Calculated properties

Ca2AuAl7 [P4mm] by SG4 → mean atomic volume 20 A^3/atom
Ag2CdGeS2Te2 [Fmm2] by r2SCAN+SOC → mean atomic volume 27 A^3/atom
NaZr2BiTe2 [R-3m], at 4.5 GPa by PET-OMAD-S (machine-learned potential) (remark: doubtful: it relaxed to a cell whose proportions differ from the given one's by over 8%) → mean atomic volume 25 A^3/atom
Cd2Zn3SSe4 [R3m] by PBEsol → mean atomic volume 24 A^3/atom
LiCu3TiTe4 [P-43m] by r2SCAN → mean atomic volume 25 A^3/atom
BeCu2SnSeS3 [P1], at 20 GPa by PBEsol → mean atomic volume 15 A^3/atom
perovskite KTaO3 by vdW-DF-C09 → mean atomic volume 13 A^3/atom; vs measured: volume 12.69 Å³/atom (298 K, diffraction)
AgPdSn [Amm2] by PBEsol → mean atomic volume 18 A^3/atom
CuSb [Fm-3m] by LAK → mean atomic volume 21 A^3/atom
Mg3Cd5C4 [P-43m] by HSE06 → mean atomic volume 15 A^3/atom
CdHg2Zn2Te5 [R3m] by r2SCAN+D3(BJ) → mean atomic volume 32 A^3/atom
HfFe5 [F-43m], at 5 GPa by r2SCAN → mean atomic volume 13 A^3/atom
CaAg2Ga4 [I4/mmm] by r2SCAN+SOC → mean atomic volume 19 A^3/atom
Y3N2 [C2/m] by r2SCAN+rVV10 → mean atomic volume 18 A^3/atom
Ga2AlBSb4 [P-42m] by LDA → mean atomic volume 25 A^3/atom
Mg3Cd2Se5 [R-3m] by MACE-MPA-0 (machine-learned potential) → mean atomic volume 22 A^3/atom